{"formula": "NiO (nickel oxide)", "sg": "#166", "case": "Sb_Ni, 1/14 substitution", "xc": "PBEsol", "lattice constant a [Å]": 2.973, "lattice constant c [Å]": 7.196, "mean distance from the doped site to its 6 nearest neighbours [Å]": 2.258, "change in volume per atom [%]": 5.000}
{"formula": "FeSe (iron selenide)", "sg": "#194", "measured": "a = 3.637, c = 5.958 Å (NiAs type), density = 6.7 g/cm³ (hexagonal, 298 K)", "xc": "PBEsol", "lattice constant a [Å]": 3.733, "lattice constant c [Å]": 4.908, "density [g/cm³]": 7.560, "mean distance to the nearest neighbour [Å]": 2.467, "shortest distance between two atoms [Å]": 2.454}
{"formula": "NiAs-type CrSe", "measured": "a = 3.691, c = 6.031 Å (NiAs type), density = 6.1 g/cm³", "xc": "PBE", "remark": "not the ground state", "lattice constant a [Å]": 3.770, "lattice constant c [Å]": 6.116, "density [g/cm³]": 5.778, "mean distance to the nearest neighbour [Å]": 2.660, "shortest distance between two atoms [Å]": 2.660}
{"formula": "Ge3C", "sg": "#115", "xc": "PBE", "lattice constant a [Å]": 3.644, "lattice constant c [Å]": 5.297}
{"formula": "FeB-type TiSi", "measured": "a = 6.55, b = 3.64, c = 4.99 Å (published cell of synthetic TiSi, on the paper's own axes), density = 4.21 g/cm³ (X-ray)", "xc": "PBE", "lattice constant a [Å]": 6.538, "lattice constant b [Å]": 3.650, "lattice constant c [Å]": 5.011, "density [g/cm³]": 4.219, "mean distance to the nearest neighbour [Å]": 2.489, "shortest distance between two atoms [Å]": 2.410}
{"formula": "Cd4HgS5 (cadmium mercury sulfide)", "sg": "#8", "case": "N_S (site 3 of 5), 1/15 substitution", "xc": "PBE", "lattice constant a [Å]": 7.208, "lattice constant b [Å]": 4.161, "lattice constant c [Å]": 17.21, "mean distance from the doped site to its 4 nearest neighbours [Å]": 2.214, "change in volume per atom [%]": -2.980}
{"formula": "CsCu2I3 (cesium copper iodide)", "sg": "#63", "measured": "a = 10.548, b = 13.172, c = 6.097 Å (diffraction, on the paper's own axes)", "xc": "PBE", "lattice constant a [Å]": 10.20, "lattice constant b [Å]": 13.73, "lattice constant c [Å]": 6.424}
{"formula": "Ta2NbN3 (tantalum niobium nitride)", "sg": "#190", "xc": "r2SCAN", "lattice constant a [Å]": 5.215, "lattice constant c [Å]": 5.827}